{"compound": "Mo4Cu", "space_group": "I4/m", "method": "EAM (force field)", "bulk modulus [GPa]": 191}
{"compound": "CaPtSn2Si", "space_group": "#107", "method": "DFT (r2SCAN)", "bulk modulus [GPa]": 82}
{"compound": "NbPt", "space_group": "#129", "method": "DFT (PBEsol)", "bulk modulus [GPa]": 235}
{"compound": "Zr2RuZn", "space_group": "P4/mmm", "method": "PET-MAD-S 1.6 (machine-learned potential)", "bulk modulus [GPa]": 118}
{"compound": "GaAl4As4P", "space_group": "I-4m2", "method": "DFT (PBEsol)", "bulk modulus [GPa]": 75}
{"compound": "MgZn3Hg2O6", "space_group": "#6", "method": "DFT (PBEsol)", "bulk modulus [GPa]": 135}
{"compound": "strontium fluoride", "space_group": "#62", "experimental value": "bulk modulus 74 GPa (powder, diamond-anvil X-ray diffraction)", "method": "PET-OMAD-S (machine-learned potential)", "bulk modulus [GPa]": 68}
{"compound": "ordered Sc0.2Al0.4Ga0.4N", "space_group": "#160", "method": "DFT (PBEsol)", "bulk modulus [GPa]": 180}
{"compound": "SrSiAs2", "space_group": "I-42d", "method": "DFT (PBEsol)", "bulk modulus [GPa]": 49}
{"compound": "SrInGaSe4", "space_group": "I222", "method": "DFT (PBEsol)", "bulk modulus [GPa]": 32}
{"compound": "ordered Cs0.5Rb0.5MgP", "space_group": "#99", "method": "DFT (PBEsol)", "bulk modulus [GPa]": 24}
{"compound": "HfMo4Se9Te", "space_group": "#156", "method": "rVV10", "bulk modulus [GPa]": 43}
{"compound": "CaHfV2O8", "space_group": "#119", "method": "DFT (PBEsol)", "bulk modulus [GPa]": 148}
{"compound": "AuPd", "space_group": "P-6m2", "method": "DFT (PBEsol)", "bulk modulus [GPa]": 190}
{"compound": "Mn2Ga2Ge", "space_group": "#164", "method": "SevenNet-0 (machine-learned potential)", "bulk modulus [GPa]": 85}
{"compound": "Ba3Zn2P4", "space_group": "#12", "method": "hybrid DFT (HSE06)", "bulk modulus [GPa]": 49}
{"compound": "GaIn4N5", "space_group": "Imm2", "method": "PET-OMat-S+D3(BJ) (machine-learned potential)", "bulk modulus [GPa]": 133}
{"compound": "CuNiCo4", "space_group": "#216", "method": "MACE-MPA-0 (machine-learned potential)", "bulk modulus [GPa]": 201}
{"compound": "ordered Cd0.2Zn0.8O", "space_group": "#139", "method": "MACE-MPA-0 (machine-learned potential)", "bulk modulus [GPa]": 156}
{"compound": "AgRhSe2", "space_group": "R-3m", "method": "PET-OMAD-S (machine-learned potential)", "bulk modulus [GPa]": 83}
{"compound": "ScNi5Al4", "space_group": "P4/mmm", "method": "DFT (PBEsol)", "bulk modulus [GPa]": 158}
{"compound": "ordered CuIn0.5Al0.5SeS", "space_group": "#1", "method": "DFT (PBEsol)", "bulk modulus [GPa]": 75}
{"compound": "Ca5Ga", "space_group": "#123", "method": "MACE-MPA-0 (machine-learned potential)", "bulk modulus [GPa]": 20}
{"compound": "ordered TaSi1.5Ge0.5C2", "space_group": "#119", "method": "MACE-MPA-0 (machine-learned potential)", "bulk modulus [GPa]": 125}
{"compound": "IrCoNi2Si2", "space_group": "#99", "method": "SevenNet-l3i5 (machine-learned potential)", "bulk modulus [GPa]": 234}
{"compound": "LuNbAl4", "space_group": "#216", "method": "DFT (PBEsol)", "bulk modulus [GPa]": 116}
{"compound": "Mg2Al2S3Te2", "space_group": "#164", "method": "optB86b-vdW", "bulk modulus [GPa]": 36}
{"compound": "Y2PtCu", "space_group": "#225", "method": "PET-OMAD-S (machine-learned potential)", "bulk modulus [GPa]": 99}
{"compound": "PtAlO2", "space_group": "R-3m", "method": "hybrid DFT (HSE06)", "bulk modulus [GPa]": 242}
{"compound": "La2GeTiO6", "space_group": "#148", "method": "DFT (PBEsol)", "bulk modulus [GPa]": 122}
{"compound": "TiSi2O6", "space_group": "#5", "method": "DFT (PBEsol)", "bulk modulus [GPa]": 19}
{"compound": "magnesium gallium selenide", "space_group": "#111", "method": "PBEsol+D3", "bulk modulus [GPa]": 45}